[HSEsol] Ba2SnBr3Cl3 (P212121): total magnetic moment per atom = 0.00 μB/atom
[r²SCAN+U] CrVO4-type iron phosphate: atomic volume = 10.8 Å³ per atom; vs experiment: FePO4 (P3121): volume = 13.66 Å³/atom (293 K, diffraction)
[r²SCAN] Tl4BaTe3 (I4/mcm, no. 140): r2SCAN high-frequency relative permittivity = 13.87
[r²SCAN+rVV10] Ge2RuI6 (P2/m, no. 10): total magnetic moment per atom = 0.00 μB/atom
[r²SCAN] pyrite-type Ir3Te8 (R-3, no. 148): mass per unit volume = 9.66 g/cc, cohesion energy = 3.88 eV atom⁻¹, D(EF) = 0.30 per eV per atom
[PBE+U] A-site-ordered perovskite LaCu3Fe4O12: total magnetic moment per atom = 0.00 μB/atom
[r²SCAN+U] cobalt dioxide (CoO2) (Pa-3, no. 205): total magnetic moment per atom = 0.00 μB/atom
[HSEsol] KY2InS4 (C2/m, no. 12): E_form = -1.85 eV atom⁻¹